Simulation summary

Calculations on TaTi5C4Si2 (P3m1) with PET-OMAD-S (machine-learned potential) yield a bulk modulus of 189 GPa. With GGA-PBE, we obtain for a 2D sheet of HfNb3S8 (P-3m1) (1 layer) a work function of 5.42 eV. With r2SCAN meta-GGA, we obtain for the TiNiGe2(100) surface (Pmn21) (3.9 Å film) a surface energy of 1.10 J/m². Calculations on P substituting for Se (next to 3 W) in NbWSe4 (P-6m2) (1 in 16) with r2SCAN+D3(BJ) yield a lattice constant a of 3.383 Å, a lattice constant c of 12.79 Å, a mean distance from the doped site to its 3 nearest neighbours of 2.405 Å and a change in volume per atom of -0.565 %. With HSE06@PBE, we obtain for a 2D sheet of orthorhombic silicon phosphide (Cmc21) (1 layer) a calculated smallest direct gap of 2.600 eV. As measured, bulk SiP (Cmc21) has a band gap of 1.71 eV. With r2SCAN meta-GGA, we obtain for the (001) surface of PdNiGeSi (P21) (11.1 Å film) a work function of 4.55 eV. Calculations on Pb3SSeTe (I4mm) with HSE06 hybrid DFT yield a calculated smallest direct gap of 0.656 eV. Calculations on SnSi3CGe3 (R3m) with GGA-PBE yield a density of states within about 0.4 eV of the Fermi level of 0.055 states/eV per atom.